Formula	Symmetry	Case	Functional	Volume [Å³ per atom]	experimental value
monoclinic P2H4Cl2	C2/m, no. 12	-	r2SCAN+D4	16	-
Ti2O3(SO4)	C2/m	-	HSE06	14	-
hexagonal TiSbI3Br4	P6_3mc, no. 186	-	r2SCAN+D4	41	-
Sc2MgNi2	P4/mbm	no spin	r2SCAN	17	-
tetragonal PbFe2Se4	I4/m, no. 87	-	r2SCAN+rVV10	25	-
orthorhombic SrRh2Cu3	Cmmm, no. 65	-	r2SCAN	16	-
cubic Ba2LuNbO6	Fm-3m, no. 225	-	r2SCANh	15	-
orthorhombic Cs5Ag2F8	Immm, no. 71	-	PBE	29	-
rhombohedral H3SBr	R3m, no. 160	-	rev-vdW-DF2	15	-
4Hb-tantalum disulfide	-	-	r2SCAN+rVV10	19	TaS2 (Fmm2): volume 35.06 Å³/atom (diffraction)
rhombohedral MoAl5	R-3c, no. 167	-	r2SCAN	15	volume 15.47 Å³/atom (diffraction)
tetragonal Rb3CuO2	P4_2/mnm, no. 136	-	r2SCAN+rVV10	23	Rb3CuO2 (P21/c): volume 23.79 Å³/atom (diffraction)
rhombohedral NaMg4BN4	R-3m, no. 166	-	r2SCAN	13	-
orthorhombic Li3Ga	Pmma, no. 51	-	r2SCAN	17	-
tetragonal zirconium trialuminide	-	-	PBE	17	volume 17.26 Å³/atom (diffraction)
RbNbCl6	C2/c	-	PBE	35	-